Computed values

Crystal & Space group & Method & Remark & Result & measured \\
\hline
tetragonal Lu₂IrPd & P4/mmm & DFT (r2SCAN) & the magnetic order is undecided & maximum on-site magnetic moment 0.20 μB; magnetisation μ_0M 0.00 T; abs(P(E_F)) 0.0 %; FM stabilisation energy against the most favourable competing order -0.7 meV per magnetic atom & - \\
tetragonal FeRuAl₂ & I4/mmm & DFT (r2SCAN) & - & maximum on-site magnetic moment 1.84 μB; magnetisation μ_0M 0.00 T; abs(P(E_F)) 0.0 %; FM stabilisation energy against the most favourable competing order -50.5 meV per magnetic atom & - \\
Ba3Mn2Cd4Sb6 & I4/mmm & r²SCAN+rVV10 & - & maximum on-site magnetic moment 4.16 μB; magnetisation μ_0M 0.00 T; FM stabilisation energy against the most favourable competing order -288 meV per magnetic atom & - \\
monoclinic Rb₂Cr₃Se₄ & Cm & DFT (r2SCAN) & the magnetic order is undecided & maximum on-site magnetic moment 3.35 μB; magnetisation μ_0M 0.00 T; FM stabilisation energy against the most favourable competing order -132 meV per magnetic atom & - \\
tetragonal Mn₃As₂ & P4₂/nmc & r²SCAN+rVV10 & - & maximum on-site magnetic moment 4.20 μB; magnetisation μ_0M 0.00 T; FM stabilisation energy against the most favourable competing order -385.5 meV per magnetic atom & Mn3As2 (C2/m): ordered moment = 4.48 μB (for Mn, give or take 0.13, the largest of four Mn sites, at 3 K, by neutron diffraction, on a powder), saturation moment per atom = 0.1938 μB (magnetometry) \\
orthorhombic LaTcGeSi & Cmcm & DFT (r2SCAN) & the magnetic order is undecided & maximum on-site magnetic moment 0.25 μB; magnetisation μ_0M 0.00 T; abs(P(E_F)) 0.0 %; FM stabilisation energy against the most favourable competing order 0.0 meV per magnetic atom & - \\
tetragonal Ti₃Ga & I4/mmm & DFT (r2SCAN) & - & maximum on-site magnetic moment 0.79 μB; magnetisation μ_0M 0.00 T; abs(P(E_F)) 0.0 %; FM stabilisation energy against the most favourable competing order -9.3 meV per magnetic atom & - \\
orthorhombic AcGe & Cmcm & DFT (r2SCAN) & - & maximum on-site magnetic moment 0.13 μB; magnetisation μ_0M 0.09 T; abs(P(E_F)) 11 %; FM stabilisation energy against the most favourable competing order 19 meV per magnetic atom & - \\
tetragonal NaMnSb & P4/nmm & DFT (r2SCAN) & - & maximum on-site magnetic moment 4.16 μB; magnetisation μ_0M 0.00 T; FM stabilisation energy against the most favourable competing order -330 meV per magnetic atom & ordered moment = 4.08 μB (PbFCl type, for Mn, extrapolated to 0 K) \\
Y3Co3Ga8 & Immm & DFT (r2SCAN) & - & maximum on-site magnetic moment 1.75 μB; magnetisation μ_0M 0.00 T; abs(P(E_F)) 0.0 %; FM stabilisation energy against the most favourable competing order -27 meV per magnetic atom & - \\
tetragonal BaMoCoAs₂ & I4̄m2 & DFT (r2SCAN) & - & maximum on-site magnetic moment 1.54 μB; magnetisation μ_0M 0.00 T; abs(P(E_F)) 0.0 %; FM stabilisation energy against the most favourable competing order -25 meV per magnetic atom & - \\
cubic Sc₃Sb & Pm3̄m & DFT (r2SCAN) & - & maximum on-site magnetic moment 0.76 μB; magnetisation μ_0M 0.41 T; abs(P(E_F)) 31 %; FM stabilisation energy against the most favourable competing order 45 meV per magnetic atom & - \\
CuCrO2 & I41/amd & r²SCAN+U & - & maximum on-site magnetic moment 2.47 μB; magnetisation μ_0M 0.00 T & CuCrO2 (R-3m): ordered moment = 2.8 μB (single crystal, for Cr, 5 K, neutron diffraction) \\
tetragonal CaFe₂P₂ & I4/mmm & DFT (r2SCAN) & - & maximum on-site magnetic moment 2.21 μB; magnetisation μ_0M 0.00 T; abs(P(E_F)) 0.0 %; FM stabilisation energy against the most favourable competing order -62 meV per magnetic atom & - \\
tetragonal AlSiS₄ & I4̄ & DFT (r2SCAN) & - & maximum on-site magnetic moment 0.14 μB; magnetisation μ_0M 0.09 T; abs(P(E_F)) 99 %; FM stabilisation energy against the most favourable competing order 15 meV per magnetic atom & - \\
GaCrS2 & Cm & r²SCAN+rVV10 & - & maximum on-site magnetic moment 2.68 μB; magnetisation μ_0M 0.00 T; FM stabilisation energy against the most favourable competing order -37.3 meV per magnetic atom & - \\
trigonal CoCr₂N₃ & P3m1 & DFT (r2SCAN) & - & maximum on-site magnetic moment 2.08 μB; magnetisation μ_0M 0.00 T; abs(P(E_F)) 0.0 %; FM stabilisation energy against the most favourable competing order -149 meV per magnetic atom & - \\
cubic Pd₂FeSn & Fm3̄m & DFT (r2SCAN) & the magnetic order is undecided & maximum on-site magnetic moment 3.30 μB; magnetisation μ_0M 0.63 T; abs(P(E_F)) 40 %; FM stabilisation energy against the most favourable competing order 4 meV per magnetic atom & - \\
orthorhombic LiV₃N₄ & Cmmm & DFT (r2SCAN) & - & maximum on-site magnetic moment 0.81 μB; magnetisation μ_0M 0.05 T; abs(P(E_F)) 5 %; FM stabilisation energy against the most favourable competing order -25 meV per magnetic atom & - \\
orthorhombic MnAs₂ & I2₁2₁2₁ & r²SCAN+rVV10 & - & maximum on-site magnetic moment 4.19 μB; magnetisation μ_0M 0.00 T; FM stabilisation energy against the most favourable competing order -102 meV per magnetic atom & - \\
antiperovskite Mn3CuN & Pm-3m & DFT (PBE) & - & maximum on-site magnetic moment 2.47 μB; magnetisation μ_0M 0.00 T; abs(P(E_F)) 0.0 %; FM stabilisation energy against the most favourable competing order -108 meV per magnetic atom & Mn3CuN (tetragonal, P4/mmm): ordered moment = 2.85 μB (for Mn, Mn I and II sites, approximate) \\
triclinic Nb₃Co₂Rh₄B₆ & P1 & DFT (r2SCAN) & the magnetic order is undecided & maximum on-site magnetic moment 0.22 μB; magnetisation μ_0M 0.01 T; abs(P(E_F)) 9 %; FM stabilisation energy against the most favourable competing order 1 meV per magnetic atom & - \\
tetragonal CoBe₂As & P4/nmm & DFT (r2SCAN) & the magnetic order is undecided & maximum on-site magnetic moment 0.42 μB; magnetisation μ_0M 0.00 T; abs(P(E_F)) 0.0 %; FM stabilisation energy against the most favourable competing order -2 meV per magnetic atom & - \\
rhombohedral Ca₅Au₂Te₂ & R3̄m & r²SCAN+rVV10 & - & maximum on-site magnetic moment 0.05 μB; magnetisation μ_0M 0.03 T; abs(P(E_F)) 61 %; FM stabilisation energy against the most favourable competing order 7 meV per magnetic atom & - \\
ScPd2Be3 & P6/mmm & DFT (r2SCAN) & the magnetic order is undecided & maximum on-site magnetic moment 0.11 μB; magnetisation μ_0M 0.06 T; abs(P(E_F)) 0.0 % & - \\
hexagonal Ag2O & P-3m1 & r²SCAN+rVV10 & the magnetic order is undecided & maximum on-site magnetic moment 0.24 μB; magnetisation μ_0M 0.10 T; abs(P(E_F)) 43 %; FM stabilisation energy against the most favourable competing order 3 meV per magnetic atom & - \\
monoclinic SrPuCl₄ & C2/c & r²SCAN+rVV10 & the magnetic order is undecided & maximum on-site magnetic moment 5.37 μB; magnetisation μ_0M 0.44 T; FM stabilisation energy against the most favourable competing order 0.0 meV per magnetic atom & - \\
rhombohedral Ba₃CaPt & R3m & DFT (r2SCAN) & - & maximum on-site magnetic moment 0.10 μB; magnetisation μ_0M 0.02 T; abs(P(E_F)) 17 %; FM stabilisation energy against the most favourable competing order 56 meV per magnetic atom & - \\
tetragonal LiCrO₂ & P4/mmm & r²SCAN+U & - & maximum on-site magnetic moment 2.31 μB; magnetisation μ_0M 0.00 T; FM stabilisation energy against the most favourable competing order -164 meV per magnetic atom & LiCrO2 (R-3m): ordered moment = 2.68 μB (for Cr, give or take 0.13) \\
Li2CoF5 & C2/m & r²SCAN+U & - & maximum on-site magnetic moment 3.11 μB; magnetisation μ_0M 0.00 T; FM stabilisation energy against the most favourable competing order -67 meV per magnetic atom & - \\
orthorhombic UFe₂SiC & Cmcm & DFT (PBEsol) & - & maximum on-site magnetic moment 0.66 μB; magnetisation μ_0M 0.14 T; abs(P(E_F)) 23 %; FM stabilisation energy against the most favourable competing order 7 meV per magnetic atom & - \\
monoclinic Cr₄Se₅Br₂ & C2/m & r²SCAN+rVV10 & - & maximum on-site magnetic moment 2.93 μB; magnetisation μ_0M 0.00 T; FM stabilisation energy against the most favourable competing order -8.7 meV per magnetic atom & - \\